Computed values

ordered Cd0.8Hg0.2Te (space group R3m, rhombohedral), +1.5% shear strain between [11-20] and [0001] by DFT-HSE06 -> calculated VBM–CBM gap 0.97 eV [observed: unstrained Cd0.8Hg0.2Te (alloy, F-43m): band gap 1.05 eV (300 K, optical transmission)]
GaIrV (space group I4mm, tetragonal) by DFT-HSE06 -> calculated VBM–CBM gap 0.00 eV
Hg3As2I2 (space group C2/m), at 1 GPa by HSE06+D3(BJ) -> calculated VBM–CBM gap 0.00 eV
MgSe (space group R3m, rhombohedral) by DFT-HSE06 -> calculated VBM–CBM gap 3.65 eV [observed: MgSe (zinc blende, F-43m): band gap 4.05 eV (300 K)]
Pt3Al (space group I4/mcm) by LDA+SOC -> calculated VBM–CBM gap 0.00 eV
Rb3YBr6 (space group R-3), on the lattice of Rb3ScBr6 by mTASK -> calculated VBM–CBM gap 6.69 eV
AuSbO4 (space group I-4) by HSEsol -> calculated VBM–CBM gap 3.28 eV
3R-TaSe2 by HSEsol -> calculated VBM–CBM gap 0.00 eV [observed: band gap 0 eV (a metal, no gap)]